Computed values

formula  space group  case  theory  remark  result  expt.
ZrSnSe<sub>4</sub>  -  nanosheet, in-plane uniaxial ε = +4.8%, ⊥ shortest lattice translation  RPBE  -  near-Fermi-level density of states (DOS, window half-width ≈ 0.2 eV) 0.233 states/eV per atom; strain energy 13.39 meV per atom; σ<sub>2D</sub> (uniaxial, tensile positive) 2.045 N/m  -
rhombohedral ordered GaP<sub>0.5</sub>Sb<sub>0.5</sub>  R3m  at a pressure of 2 GPa  PBEsol+D3(BJ)  -  computed bandgap 0.0 eV  -
B2 TiRu  Pm-3m  biaxially strained by -0.8% in the (110) plane  GGA-PBE  -  computed bandgap 0.0 eV  unstrained TiRu (B2, Pm-3m): band gap 0 eV (a metal, no gap)
trigonal AlBN<sub>2</sub>  P3m1  biaxially strained by -2.4% in the (0001) plane  GGA-PBE  -  volume per atom 8 Å3/atom  -
tetragonal ordered Al<sub>0.75</sub>In<sub>0.25</sub>  I4/mmm  biaxially strained by -1% in the (001) plane  DFT-LDA  doubtful: the k-mesh, or the interpolation on it, may be too coarse  strain energy 0.732 meV per atom; average in-plane stress (σ<sub>xx</sub> + σ<sub>yy</sub>)/2 (tensile > 0) -0.667 GPa  -
monoclinic ordered Ge<sub>0.5</sub>Si<sub>2.5</sub>N<sub>4</sub>  Pm  biaxially strained by -3.6% in the (100) plane  GGA-PBEsol  without LO-TO splitting  top zone-centre optical mode 1092 cm⁻¹  -
tetragonal TaHfC<sub>2</sub>  P4/mmm  -  GGA-PBEsol  -  near-Fermi-level density of states (DOS, window half-width ≈ 0.2 eV) 0.268 states/eV per atom; mean magnitude of the group velocity on the Fermi surface 8.021 10⁵ m/s; G<sub>H</sub> 217.3 GPa; VRH-averaged elastic modulus E 525.4 GPa; second-order elastic constant C<sub>11</sub> 575.5 GPa; second-order elastic constant C<sub>12</sub> 204.6 GPa  TaHfC2 (alloy, Fm-3m): Young's modulus 549 GPa (95.7% dense)
orthorhombic ordered Sn<sub>0.125</sub>Si<sub>0.875</sub>  Pmm2  at the lattice parameters of GeSi<sub>7</sub>  HSE  -  computed direct band gap 0.818 eV  -
InAl6N5As2  Imm2  -  PET-MAD-S 1.6 (machine-learned potential)  -  wavenumber of the lowest-lying optical phonon at the Brillouin zone centre (negative if imaginary) 33.51 cm⁻¹  -
trigonal MgCdZnO<sub>3</sub>  P3m1  biaxially strained by -0.5% in the (0001) plane  GGA-PBEsol  -  strain energy 0.310 meV per atom; average in-plane stress (σ<sub>xx</sub> + σ<sub>yy</sub>)/2 (tensile > 0) -0.722 GPa  -
α-MnSO<sub>4</sub>  -  biaxially strained by +1.5% in the (100) plane  LAK  -  maximum site-projected spin moment 4.608 μ_B  unstrained MnSO4 (Cmcm): ordered moment 4.8 μB (for Mn, 4.2 K, neutron powder diffraction)
alpha-BiF<sub>3</sub>  -  input cell with Fm-3m symmetry  SevenNet-0+D3(BJ) (machine-learned potential)  -  volume per atom 12 Å3/atom  volume 12.09 Å³/atom (295 K, diffraction)
InLiO  P4/mmm  -  GGA-PBEsol  -  ΔH<sub>f</sub> -1.2 eV/atom  -
rhombohedral Li<sub>2</sub>NbBiO<sub>6</sub>  R-3  biaxially strained by -1% in the (11-20) plane  HSE06@PBE  -  computed bandgap 3.1 eV  -
Na2Sr2CS  P-6  -  SevenNet-l3i5+D3(BJ) (machine-learned potential)  -  G<sub>H</sub> 25.97 GPa; VRH-averaged elastic modulus E 65.57 GPa; second-order elastic constant C<sub>11</sub> 82.29 GPa; second-order elastic constant C<sub>12</sub> 31.07 GPa; second-order elastic constant C<sub>13</sub> 30.04 GPa; second-order elastic constant C<sub>33</sub> 68.74 GPa  -
cubic ZnTe  F-43m  +1% biaxial strain parallel to (001), zero out-of-plane strain  GGA-PBE  doubtful  low-frequency dielectric constant 12  unstrained ZnTe (zincblende, F-43m): static permittivity 10.3
orthorhombic BaSrRu<sub>2</sub>O<sub>6</sub>  Pmma  ordering with Pmma symmetry, 33% of pairs unlike  r²SCAN  -  near-Fermi-level density of states (DOS, window half-width ≈ 0.4 eV) 0.283 states/eV per atom; spin polarization around the Fermi energy -64.75 %; maximum site-projected spin moment 1.422 μ_B  -
orthorhombic Na<sub>2</sub>LiTe<sub>3</sub>  Cmcm  -  r²SCAN  -  near-Fermi-level density of states (DOS, window half-width ≈ 0.4 eV) 0.333 states/eV per atom  -
tetragonal ScCo<sub>4</sub>Al<sub>8</sub>  I4/mmm  biaxially strained by -0.8% in the (110) plane  PET-OMat-S (machine-learned potential)  -  strain energy 1.455 meV per atom; average in-plane stress (σ<sub>xx</sub> + σ<sub>yy</sub>)/2 (tensile > 0) -2.114 GPa  -
MoSe<sub>2</sub>  -  nanosheet  PBE0@PBE  -  computed bandgap 2.7 eV  -
rhombohedral PbSi<sub>5</sub>N<sub>8</sub>  R-3m  -  GFN1-xTB (tight binding)  doubtful  hole eff. mass (directional harmonic avg.) 2.637 m_0  -
Mn3Ni2AgP3  Amm2  -  RPBE  -  near-Fermi-level density of states (DOS, window half-width ≈ 0.2 eV) 0.638 states/eV per atom; spin polarization around the Fermi energy -26.59 %; maximum site-projected spin moment 2.417 μ_B  -
rhombohedral ordered PbS<sub>0.5</sub>Se<sub>0.5</sub>  R-3m  biaxially strained by +3% in the (0001) plane  GGA-PBE  without LO-TO splitting  top zone-centre optical mode 174 cm⁻¹  -
monoclinic Na<sub>5</sub>AlSe<sub>2</sub>S<sub>2</sub>  P2<sub>1</sub>  -  GGA-PBE  doubtful: it includes the strain energy of another functional's geometry  ΔH<sub>f</sub> -1.1 eV/atom  -